Calculated properties

Q: What does r2SCAN+rVV10 give for Al2MgTeSe3 (space group P1)?
A: The crystallographic density Dx is 3.90 g cm⁻³, the ΔE vs. competing phases is 11 meV per atom and the cohesive energy is 3.87 eV per atom.

Q: What does DFT (r2SCAN) give for the barium titanium palladium arsenide BaTi2PdAs4 (space group Pbcm)?
A: The volume per atom is 21.9 A^3/atom.

Q: What does r2SCAN+rVV10 give for the ruthenium vanadium oxide RuVO5 (space group Pnma)?
A: The largest local moment is 1.13 Bohr magnetons, the saturation magnetization is 0.00 T and the energy of the lowest non-ferromagnetic order relative to the ferromagnetic state is -198.7 meV per magnetic atom.

Task: estimate the r2SCAN+U result for the barium manganese tantalum oxide BaMnTaO5 (space group C2/m).
Answer: largest local moment 3.27 Bohr magnetons, saturation magnetization 0.00 T and energy of the lowest non-ferromagnetic order relative to the ferromagnetic state -14 meV per magnetic atom

As measured, NaMnO2 (C2/m) has a volume of 10.70 Å³/atom (diffraction).
Task: estimate the r2SCAN+U result for NaMnO2 (space group I41/amd).
Answer: volume per atom 10.6 A^3/atom

Q: What does DFT (r2SCAN) give for the (151) surface of Ni9Sn (space group Cmmm)?
A: The work function Φ is 4.78 eV.

Task: estimate the r2SCAN+U result for Fe2OF4 (space group P21/c).
Answer: compression modulus 83 GPa

Task: estimate the DFT (r2SCAN) result for intermetallic NbV5AuSn (space group Pmm2).
Answer: volume per atom 15.8 A^3/atom

Task: estimate the DFT (r2SCAN) result for BaHgGe2O6 (space group P-31m).
Answer: net magnetic moment μ 0.00 μ_B/atom

Task: estimate the r2SCAN+rVV10 result for the magnesium tin oxide MgSnO (space group I4/mmm).
Answer: crystallographic density Dx 5.34 g cm⁻³, ΔE vs. competing phases 270 meV per atom, cohesive energy 4.46 eV per atom and total density of states (TDOS) at EF 0.21 per eV per atom

Q: What does DFT (r2SCAN) give for W2CuSn (space group Pmm2)?
A: The volume per atom is 17.9 A^3/atom.

Q: What does DFT (r2SCAN) give for intermetallic MoBe3 (space group R-3m)?
A: The formation enthalpy is -0.26 eV per atom.

Task: estimate the r2SCAN+rVV10 result for stannite ZnAg2SiS4.
Answer: formation enthalpy -0.57 eV per atom

Q: What does r2SCAN+U give for the copper beryllium oxide Cu2BeO4 (space group Fd-3m)?
A: The formation enthalpy is -1.18 eV per atom.

Q: What does DFT (r2SCAN) give for the niobium vanadium germanide Nb3V2Ge (space group C2/m)?
A: The formation enthalpy is -0.23 eV per atom.

Task: estimate the HSE06+D3 result for the potassium copper telluride K13Cu15Te14 (space group P1).
Answer: net magnetic moment μ 0.00 μ_B/atom